* ferroelectric LiNbO3 [R3c, no. 161], P = 8 GPa: PET-OMAD-S (machine-learned potential) elastic stiffness coefficient c44 70.66 GPa, Voigt-Reuss-Hill Poisson ratio ν_VRH 0.292, polycrystalline longitudinal sound velocity 6.912 km/s, S-wave velocity of the polycrystalline material 3.744 km/s, elastic Debye temperature θD 579.9 K; vs experimental value: LiNbO3 (R3c) at ambient pressure: longitudinal speed of sound 7.4 km/s, Debye temperature 560 K (calorimetric, approximate; same value from elastic constants); LiNbO3 (trigonal, R3c) at ambient pressure: C44 60.1 GPa (single crystal, 293 K, ultrasonic), Poisson's ratio 0.258 (single crystal, 293 K, Hill average of single-crystal constants, adiabatic, resonance), transverse speed of sound 3.777 km/s (single crystal, 293 K, Hill average of single-crystal constants, adiabatic, resonance)
* RuPtAgGa [F-43m, no. 216]: r2SCAN meta-GGA elastic stiffness coefficient c44 69.00 GPa, ħω_p (directional average) 5.201 eV, product of resistivity and electron mean free path, averaged over directions 7.784 10⁻¹⁶ Ω m², Voigt-Reuss-Hill Poisson ratio ν_VRH 0.389, polycrystalline longitudinal sound velocity 4.455 km/s, S-wave velocity of the polycrystalline material 1.898 km/s
* Cr [Im-3m, no. 229]: DFT (PBEsol) elastic stiffness coefficient c44 102.6 GPa, Voigt-Reuss-Hill Poisson ratio ν_VRH 0.301, polycrystalline longitudinal sound velocity 7.689 km/s, S-wave velocity of the polycrystalline material 4.101 km/s, elastic Debye temperature θD 611.2 K; vs experimental value: C44 100.8 GPa (bcc, single crystal, 298 K), Poisson's ratio 0.21 (polycrystal, 295 K), longitudinal speed of sound 6608 m/s (293 K), transverse speed of sound 4005 m/s (293 K), Debye temperature 630 K (compiled low-temperature limit)
* Pt [Fm-3m]: DFT (PBEsol) elastic stiffness coefficient c44 80.51 GPa, Voigt-Reuss-Hill Poisson ratio ν_VRH 0.391, polycrystalline longitudinal sound velocity 4.200 km/s, S-wave velocity of the polycrystalline material 1.774 km/s, elastic Debye temperature θD 242.1 K; vs experimental value: C44 76.5 GPa (single crystal, 300 K), Poisson's ratio 0.39 (298 K, annealed), longitudinal speed of sound 4.131 km/s (298 K, quasi-isotropic), transverse speed of sound 1.69 km/s (fcc), Debye temperature 240 K (calorimetric, low-temperature limit)